Computed values

Crystal  Space group  System  Theory  Remark  Result  experiment
KPaO₃(1 0 0)  Pm-3m  -  r²SCAN  -  specific surface energy 0.9 J/m^2  -
KFeAs2O7  P-1  -  HSE  -  theoretical Eg^dir 4.22 eV  -
NbRhGe  Pnma  -  r2SCAN+rVV10  -  compression modulus 227 GPa  -
BaSrNdSbO₆  F-43m  -  r²SCAN  -  cell volume per atom 16 Å³/atom  -
cubic molybdenum hexafluoride(1 1 1)  Im-3m  -  r2SCAN+rVV10  -  specific surface energy 0.0 J/m^2  -
tetragonal double perovskite Sr₂GaSbO₆  -  -  G0W0@r2SCAN  -  theoretical Eg (G0W0) 3.96 eV  band gap 3.83 eV (B-site ordered tetragonal double perovskite, powder, 300 K, diffuse reflectance)
Pt3Si  C2/m  (11-1) surface  r²SCAN  -  vacuum work function 5.3 eV  -
CuThSe(0 0 1)  P4/nmm  -  the study of adsorption in HSE06 (starting from r2SCAN's structures)  -  adsorption energy E_ads of H at the HSE06 level -0.47 eV  -
Mg₄Cu  C2/m  -  OFR2  -  ρ 2.70 g/cc  -
ZrGa₃(1 1 1)  Pm-3m  -  r²SCAN  -  vacuum work function 4.2 eV  -
Mg₃TeSe₂  Cmc2₁  -  HSE  -  theoretical Eg^dir 3.44 eV; theoretical energy gap including spin-orbit interaction 3.25 eV  -
ullmannite-type NiSbSe  -  -  r2SCAN+rVV10  -  cell volume per atom 19 Å³/atom  volume 18.79 Å³/atom (diffraction)
Mg₃Al₄Mo(HPO₄)₄(PO₄)₄·8H₂O  P1  -  HSE  -  theoretical electronic band gap 1.6 eV  -
Ti₂SiC  P6₃/mmc  -  r²SCAN  -  ρ 4.39 g/cc; decomposition energy (negative if stable) 34 meV/atom; cohesive energy per atom 6.27 eV per atom; total DOS at the Fermi energy 0.36 per eV per atom  -
Ti₂AuAl(1 1 1)  P4/mmm  -  r²SCAN  -  vacuum work function 4.4 eV  -
Cs2NaGdCl6  Fm-3m  -  an estimate of Ce³⁺'s light (r2SCAN+U ΔSCF and a learned potential's force constants)  -  estimated ΔE_Stokes(Ce³⁺) 0.13 eV; estimated bandwidth of each component of the Ce³⁺ emission doublet at 300 K 140 meV  -
AgGa₅O₈(1 0 0)  F-43m  -  r2SCAN+rVV10  -  specific surface energy 0.9 J/m^2  -
LiCoGa5  P4/mmm  -  r²SCAN  -  magnetization M 0.0 Bohr magnetons per atom  -
Mg₇Zn₁₆GeS₂₄  Pm  gap: own, wavelength: 589, thickness: 500  r2SCAN with independent particles and r2SCANh's gap  -  difference in optical absorption threshold between polarizations 0.06 eV; abs. coeff. (589 nm) 0.00 per μm; theoretical maximum solar cell efficiency for a film 500 nm thick 3.4 %; electronic contribution to the relative permittivity at the independent-particle level 4.99; Abbe number (νd) 14.9  -
Pd₅Se₈  F-43m  -  r2SCAN+rVV10  -  shear modulus 13 GPa; tensile modulus 37 GPa  -
Cs₂PrF₅  Pnma  -  r2SCAN+rVV10  4f moments left out  magnetization M 0.0 Bohr magnetons per atom  -
zircon-type holmium orthovanadate(1 0 0)  -  -  r²SCAN  4f levels left out  E_vac − E_VBM (semilocal DFT) 8.01 eV; E_vac − E_CBM (semilocal DFT) 4.68 eV  -
Mg₂Ge₃O₈  P6₃mc  -  r2SCAN+rVV10  -  stabilisation energy of the self-trapped hole relative to the delocalised hole 0.977 eV; depth of the hole polaron level 2.30 eV  -
LiSn₂P₂  R-3m  -  vdW-DF3-opt2  -  cell volume per atom 22 Å³/atom  -
Li3MnGa4  I4/mmm  (114) surface  r²SCAN  perhaps lowered by a distortion  specific surface energy 0.7 J/m^2  -
CaPtSi₃(1 0 1)  I4mm  -  r²SCAN  -  specific surface energy 1.1 J/m^2  -
Sb₄Te₃Se₃  Cm  -  HSE  -  theoretical electronic band gap 0.2 eV  Sb2Se1.5Te1.5 (alloy): optical gap 0.09 eV (optical properties)
La₃GaC(2 1 0)  Pm-3m  -  r²SCAN  -  vacuum work function 2.5 eV  -
ScTaN₂  P6₃/mmc  Hᵢ defect  r²SCAN  -  H binding energy (one added atom) -1.53 eV; lattice volume expansion due to a single hydrogen interstitial 2.8 Å3; net cell magnetic moment change ΔM for one added H atom 0.00 Bohr magnetons  -
wurtzite AlN  P63mc  Cd on Al's site  r2SCAN, against HSE06's band edges  -  acceptor ionization energy 1.33 eV; trap depth of the deepest defect level, relative to the nearest band edge 1.33 eV  -
Fe13Ge2  C2/m  (40-1) surface  r²SCAN  -  specific surface energy 2.3 J/m^2  -
NbMo₁₅  Pm-3m  ISPIN = 1  r²SCAN  -  ρ 10.09 g/cc; cohesive energy per atom 5.71 eV per atom; total DOS at the Fermi energy 0.44 per eV per atom  -